Calculated properties

With RPBE, we obtain for NiAs-type TiS (compare: structure) a RPBE equilibrium volume of 15.23 Å³/atom and an energy of formation E_f at the RPBE level of -1.308 eV per atom. Experimentally, it has a volume of 15.18 Å³/atom (diffraction) and a formation enthalpy of -65 kcal/mol, or -1.41 eV/atom (298 K).
Calculations on Al7Cu4Ru (space group R-3m, #166) (compare: mixture) with RPBE yield a RPBE equilibrium volume of 15.10 Å³/atom and an energy of formation E_f at the RPBE level of -0.278 eV per atom.
With RPBE, we obtain for Nb2K2Si3O12 (space group P2_13, #198) (compare: mixture) a RPBE equilibrium volume of 14.60 Å³/atom and an energy of formation E_f at the RPBE level of -2.519 eV per atom.
Calculations on Th3C2As (space group P-3m1, #164) (compare: mixture) with RPBE yield a RPBE equilibrium volume of 22.12 Å³/atom and an energy of formation E_f at the RPBE level of -0.643 eV per atom.
Calculations on NaCoC2O6 (space group R-3, #148) (compare: mixture) with RPBE yield a RPBE equilibrium volume of 10.69 Å³/atom and an energy of formation E_f at the RPBE level of -1.241 eV per atom.
With RPBE, we obtain for LiAlS4 (space group P21/c) (compare: mixture) a RPBE equilibrium volume of 17.86 Å³/atom and an energy of formation E_f at the RPBE level of -0.638 eV per atom.
With RPBE, we obtain for CuSr (space group P6_3/mmc, #194) (compare: elements) a RPBE equilibrium volume of 33.15 Å³/atom and an energy of formation E_f at the RPBE level of -0.120 eV per atom.
Calculations on rocksalt ScS (space group Fm-3m, #225) (compare: structure) with RPBE yield a RPBE equilibrium volume of 18.27 Å³/atom and an energy of formation E_f at the RPBE level of -1.759 eV per atom. In the lab, it shows a volume of 17.23 Å³/atom (diffraction) and a formation enthalpy of -413 kJ/mol (powder, 298 K, mass-loss Knudsen effusion).
With RPBE, we obtain for Ca2MgCd (space group P4/mmm) (compare: mixture) a RPBE equilibrium volume of 31.21 Å³/atom and an energy of formation E_f at the RPBE level of -0.207 eV per atom.
With RPBE, we obtain for Heusler BiPd2Y (compare: mixture) a RPBE equilibrium volume of 21.59 Å³/atom and an energy of formation E_f at the RPBE level of -0.727 eV per atom.
With RPBE, we obtain for In2RuLi (space group Fm-3m, #225) (compare: mixture) a RPBE equilibrium volume of 17.84 Å³/atom and an energy of formation E_f at the RPBE level of -0.112 eV per atom. Experimentally, it has a volume of 16.69 Å³/atom (diffraction).
Calculations on perovskite TiHoO3 (compare: elements) with RPBE (remark: 4f levels left out) yield a RPBE equilibrium volume of 11.89 Å³/atom and an energy of formation E_f at the RPBE level of -3.020 eV per atom.